DFT results

## Rh3PdIn4 (I4/mmm), (101) surface
r²SCAN results
remark: on the RhPdIn2 side of (101), next to Rh
kinetic barrier to dissociation of surface-bound H2 with the r2SCAN meta-GGA: 0.02 eV
E_TS for H2 dissociation in r2SCAN: -0.22 eV

## CoPdPt (P3m1)
r²SCAN results
modulus of rigidity (G): 86 GPa
Young modulus: 228 GPa

## Zr2W3Os (R-3m, No. 166), (01-15) surface plane
r²SCAN results
workfunction: 4.03 eV

## Mg3Be8Al6Ge2N16 (P-3m1, No. 164)
r²SCAN results
modulus of rigidity (G): 135 GPa
Young modulus: 327 GPa

## Pt8Al (P-31m, No. 162)
r²SCAN results
V/N: 15.1 A^3/atom

## KNb6Ga2Sn2Sb4 (P6/mmm)
r2SCAN+rVV10 results
V/N: 25.6 A^3/atom

## GeV2O4(OH)2 (Pnma, No. 62)
r²SCAN results
bulk modulus B: 131 GPa

## WPt7 (Fm-3m, No. 225)
r²SCAN results
V/N: 15.3 A^3/atom

## MgGeTeO6 (P4_2nm, No. 102)
r2SCAN+rVV10 results
ρ: 5.79 g/cm3
decomposition energy (negative if stable): 2 meV per atom
cohesive energy: 4.69 eV atom⁻¹

## Nd(HF)(BF4)2F (P21/m)
HSE06 results
remark: 4f levels left out
computed direct band gap: 10.08 eV
computed band gap with SOC: 10.05 eV

## Ni7Pd5 (C2/m, No. 12)
r²SCAN results
bulk modulus B: 185 GPa

## Sr5V3O13 (P63/m)
r2SCAN+U results
bulk modulus B: 74 GPa

## ZnBe2S3 (Cmc2_1, No. 36), substitutional P impurity at the S site
r2SCAN, against HSE06's band edges results
acceptor ionisation energy (E_A − E_V): 1.20 eV
ionization energy of the deepest defect level, measured from the nearer band edge: 1.20 eV
peak position of the acceptor luminescence band: 3.00 eV
classical barrier for nonradiative carrier capture: 4.11 eV

## Ba4Pt6O19 (I23, No. 197)
r²SCAN results
bulk modulus B: 107 GPa

## Sn2TeI2 (P21/m)
HSE06 results
computed direct band gap: 1.52 eV

## Hf2CN (R-3m, No. 166), (10-14) surface plane, slab: large
RPBE results
hydrogen adsorption energy calculated with the RPBE functional: 0.30 eV

## RbLa3Hf4Ta2Te2O24 (P-3, No. 147)
r²SCAN results
V/N: 15.1 A^3/atom

## Ti15Mo5N19 (P4/m)
r²SCAN results
V/N: 9.8 A^3/atom

## AcNi2B2 (I4/mmm, No. 139)
PBEsol results
computed band gap: 0.00 eV

## Au2SiS3 (P-1), (010) surface
r2SCAN+rVV10 results
surface energy σ: 0.44 J/m²

## La2AlRhO6 (R-3, No. 148)
r²SCAN results
V/N: 11.7 A^3/atom

## BaPtAl (P2_13, No. 198)
r²SCAN results
bulk modulus B: 58 GPa

## Zn2I2BrCl (Cmc21)
HSE06 results
ΔH_f: -0.94 eV atom⁻¹

## NaSn2As2 (R-3m, No. 166)
LDA results
V/N: 24.5 A^3/atom
lab value: volume 25.55 Å³/atom (diffraction)

## Ir7Cu (Fm-3m)
r²SCAN results
magnetic moment per atom: 0.00 μB per atom

## ZrPt (P6_3/mmc, No. 194)
r²SCAN results
ΔH_f: -0.95 eV atom⁻¹
lab value: ZrPt (Cmcm): formation enthalpy -190 kJ/mol

## MgAlSbTe (Pmn2_1, No. 31)
r2SCAN+rVV10 results
V/N: 31.2 A^3/atom

## Mg3Ag5 (Pmma), no spin
r²SCAN results
ρ: 7.15 g/cm3
cohesive energy: 2.59 eV atom⁻¹
D(E_F): 0.278 per eV per atom

## NaSr5GeSe5 (Pm, No. 6)
r2SCANh results
computed band gap: 2.23 eV

## RbBiO3 (Pnma, No. 62)
r²SCAN results
bulk modulus B: 39 GPa

## Cu2O (C2/m), (511) surface
r2SCAN+U+rVV10 results
remark: may be polar
surface energy σ: 1.13 J/m²

## Li19Cd10In2Sn8SbS39 (P1, No. 1)
r²SCAN results
ΔH_f: -0.99 eV atom⁻¹